Computed values

RhC6N6H3 (P-31m) by revTPSS => theoretical minimum direct band gap 5.524 eV
ordered Hg0.5Mg0.5Te (P3m1) by HSE06 => theoretical minimum direct band gap 1.029 eV, median ħω of optical transitions 4.297 eV
C5H11NO5 (Cc) by HSE06+D3 => theoretical minimum direct band gap 7.065 eV
fcc argon by sX-LDA => theoretical minimum direct band gap 9.641 eV; vs experiment: band gap = 14.16 eV (limit of the j=3/2 exciton series)
CsAs4N3O6 (P6/mmm), strained +1.8% in shear between [1-100] and [11-20] by WC => theoretical minimum direct band gap 2.995 eV
ordered Zr0.2Ti0.8Se2 (P-3m1), under 2 GPa by HISS (remark: doubtful) => theoretical minimum direct band gap 0.910 eV
Y2ScGaN4 (Pmmm) by vdW-DF-C09 => theoretical minimum direct band gap 0.386 eV
Zr3PtS8 (P-3m1) by HSE06+D3 => theoretical minimum direct band gap 2.036 eV
ordered ZnS0.75Te0.25 (Pm) by CAM-B3LYP => theoretical minimum direct band gap 4.575 eV
ordered ZnS0.5Se0.5 (I-42d) by HSE06 => theoretical minimum direct band gap 2.920 eV
LiAgIn2Se4 (I-4) by PBE0 => theoretical minimum direct band gap 2.429 eV
hawleyite (cadmium sulphide) by mTASK => theoretical minimum direct band gap 2.909 eV; vs experiment: band gap = 2.4 eV (zincblende, 300 K, direct)
LaAlSe2 (Cm), under 3 GPa by r²SCAN (remark: doubtful) => theoretical minimum direct band gap 0.775 eV
AgTlBr2Cl2 (Cm) by MN15-L => theoretical minimum direct band gap 1.358 eV
NaAgBaFeV2O8 (P3m1), biaxially strained by +1% in the (0001) plane by r²SCAN (remark: doubtful: a missing or small moment may come from starting with too little spin, or none) => theoretical minimum direct band gap 1.475 eV
TeOCl4 (I4/m) by vdW-DF3-opt1 => theoretical minimum direct band gap 0.788 eV